Crystal & Symmetry & System & Method & Calculated E_gap [eV] & observed \\
\hline
S4 Sc2 Zr1 & Cmmm, orthorhombic & - & hybrid DFT (HSE06) & 0.0 & - \\
Ba1 Br1 Lu1 O6 & P312, trigonal & - & HSE03 & 2.7 & - \\
Ge1 Mg2 Si1 Sr2 & P4mm, tetragonal & -2.25% uniaxial strain along [110] & DFT (r2SCAN) & 0.0 & - \\
chalcopyrite magnesium silicon phosphide & I-42d, tetragonal & - & hybrid DFT (HSE06) & 2.0 & band gap 2.34 eV (chalcopyrite, UV-vis-NIR transmittance) \\
In1 N4 Sc1 Y2 & P4mm, tetragonal & - & DFT (LDA) & 0.4 & - \\
cinnabar-type mercury selenide & - & +3% biaxial strain in the (11-20) plane, other dimensions held & DD-r2SCANH & 1.9 & unstrained HgSe (F-43m): band gap 0.0 eV (zero-gap material) \\
Co2 Ni1 Pt1 & I4/mmm, tetragonal & -2% biaxial strain in the (100) plane & HISS & 0.0 & - \\
Cd4Bi2O & I4/mmm & - & hybrid DFT (HSE06) & 0.0 & - \\
Hf1 Ta4 Zr1 & F-43m, cubic & - & hybrid DFT (HSE06) & 0.0 & - \\
CuAu3I4 & P-43m & - & rSCAN & 0.3 & - \\
BaSr2ZrAl2O9 & P-3m1 & +1% biaxial strain in the (0001) plane, other dimensions held & DFT (r2SCAN) & 0.0 & - \\
NaHgSbS4 & I-4 & on the lattice of NaHgPS4 & hybrid DFT (HSE06) & 2.7 & - \\
Al3 Cu3 Nb1 Ta1 & P4mm, tetragonal & -3% biaxial strain in the (001) plane & hybrid DFT (HSE06) & 0.0 & - \\
aluminum nitride & F-43m, cubic & at 8 GPa & PBE0 & 5.3 & AlN (zincblende, F-43m) at ambient pressure: band gap 5.4 eV (indirect) \\
TeO3 & R-3c & -1.2% biaxial strain in the (0001) plane & MN12-SX & 3.3 & unstrained TeO3 (VF3-type rhombohedral (phase I, beta-TeO3), R-3c): band gap 3.25 eV (powder) \\
zinc oxide & - & -0.8% biaxial strain in the (11-20) plane & hybrid DFT (HSE06) & 2.3 & unstrained ZnO (wurtzite, P63mc): band gap 3.2 eV \\